Experimentally, Ba2BiTaO6 (R-3) has a band gap of 3.2 eV (film, 40 nm, optical absorption). Within PBE, Ba2BiTaO6 (space group Pmm2) is found to have a theoretical lowest direct bandgap of 2.227 eV.
In experiments on unstrained TiO2 (phase not stated), the band gap is 3.2 eV (bulk). titania (space group Fd-3m, #227) (biaxially strained by -0.75% in the (110) plane) was studied in PBE0, where its theoretical band-gap energy equals 5.7 eV.
Within rigid-ion Morse (force field), BaSrZr2O6 (space group R3m) (remark: doubtful) is found to have a volume per atom of 15 Å^3/atom.
Within PBE, Li2GeMoS6 (space group R3) (remark: doubtful: it includes the strain energy of another functional's geometry) is found to have a heat of formation of -0.6 eV/atom.
When In2O3 (Ia-3) is measured, the band gap is 2.93 eV (single crystal, photoelectron spectroscopy). Within HSE06, corundum-type indium sesquioxide (space group R-3c, #167) is found to have a theoretical lowest direct bandgap of 2.764 eV.
Experiment gives unstrained ZnF2 (P42/mnm) a volume of 11.56 Å³/atom (293 K, diffraction). rutile ZnF2 (space group P42/mnm) (+1.5% uniaxial strain along [001]) was studied in PBE, where its volume per atom equals 12 Å^3/atom.
In the lab, Cu (Fm-3m) shows a bulk modulus of 137 GPa (300 K). copper was studied in LDA, where its bulk modulus B equals 210 GPa.
MnPt6Ni5 (space group P4/mmm, #123) (biaxially strained by -1% in the (001) plane) was studied in PET-OMat-S (machine-learned potential), where its volume per atom equals 13 Å^3/atom.
Co3In2Te2 (space group R-3m) (spins ferromagnetic) was studied in PBEsol, where its D(E) averaged from about 0.4 eV below to about 0.4 eV above EF equals 0.962 states/eV per atom, its spin polarisation near the Fermi level equals -42.33 % and its largest on-site spin moment equals 0.744 μ_B.
Sn4S5Se3 (space group P3m1) was studied in PET-OMat-S+D3(BJ) (machine-learned potential), where its C44 equals 8.70 GPa and its ν (Hill average) equals 0.257.
zirconium(IV) iodide (space group C2/c, #15) (ε_biax = -2.25% in the (001) plane, all other strains zero) was studied in PBE0@PBE, where its theoretical band-gap energy equals 3.3 eV.
KLaTiBiO6 (space group F-43m, #216) was studied in PBEsol, where its heat of formation equals -2.3 eV/atom.
A 2D form of ordered SnS0.5Se0.5 was studied in WC, where its theoretical band-gap energy equals 0.9 eV.
Experimentally, SiO2 (P42/mnm) has an optical gap of 8.75 eV (single crystal, 290 K, optical absorption threshold). Within HSE06@PBE, low quartz (silicon dioxide) is found to have a theoretical lowest direct bandgap of 8.151 eV.
LiNbO3-type magnesium metasilicate (uniaxial [1-100] strain of -2.4%, laterally clamped) was studied in MACE-MPA-0 (machine-learned potential), where its elastic strain energy equals 7.309 meV per atom and its uniaxial normal stress (compression negative) equals -11.59 GPa.
Within HSE03, a 2D form of ordered W0.5Mo0.5Se2 is found to have a theoretical band-gap energy of 1.9 eV.